{"formula": "A-type Y2O3", "sg": "P-3m1", "expt.": "Y2O3 (Ia-3): volume 15.07 Å³/atom (298 K, diffraction)", "xc": "PBEsol", "cell volume per atom [Å³ per atom]": 13.2}
{"formula": "B2 C2 Co4 Dy1 La1", "sg": "Amm2, orthorhombic", "case": "1 + 1 superlattice", "xc": "PBEsol", "remark": "not the ground state", "density of electronic states g(E) within roughly 0.4 eV on either side of the Fermi level [states/eV per atom]": 0.826, "near-EF spin polarization [%]": -51.48, "largest single-site spin moment (m_max) [μ_B]": 4.677}
{"formula": "As2 S1 Te2", "case": "isolated sheet, two layers, turned 180°, Te over S", "xc": "LDA", "ionisation energy [eV]": 5.05}
{"formula": "ordered Ta0.5Nb0.5Cr2", "sg": "F-43m, cubic", "xc": "SevenNet-l3i5 (machine-learned potential)", "polycrystalline longitudinal sound velocity [km/s]": 5.681, "shear sound speed (polycrystalline) [km/s]": 2.551, "ΘD (elastic) [K]": 355.6}
{"formula": "ordered Al0.5Ga0.5N", "sg": "P3m1, trigonal", "case": "1 + 1 superlattice", "xc": "LDA", "average electron effective mass [m_e]": 0.25}
{"formula": "Ni1 Sn1 Sr1", "sg": "C2/m, monoclinic", "xc": "SevenNet-0 (machine-learned potential)", "arithmetic mean of the Voigt and Reuss shear moduli [GPa]": 16.92, "VRH Young's modulus [GPa]": 44.86, "highest Γ-point phonon frequency of the simulation cell [cm⁻¹]": 194.7, "isotropic Poisson ratio (VRH)": 0.326, "polycrystalline longitudinal sound velocity [km/s]": 3.345, "shear sound speed (polycrystalline) [km/s]": 1.701}
{"formula": "Ag1 Fe1 Y2", "sg": "P4/mmm, tetragonal", "xc": "HSE06", "calculated band-gap energy [eV]": 0.00}
{"formula": "MoWAl10", "sg": "P312", "case": "1 + 1 superlattice", "xc": "PBEsol", "bulk modulus K [GPa]": 130}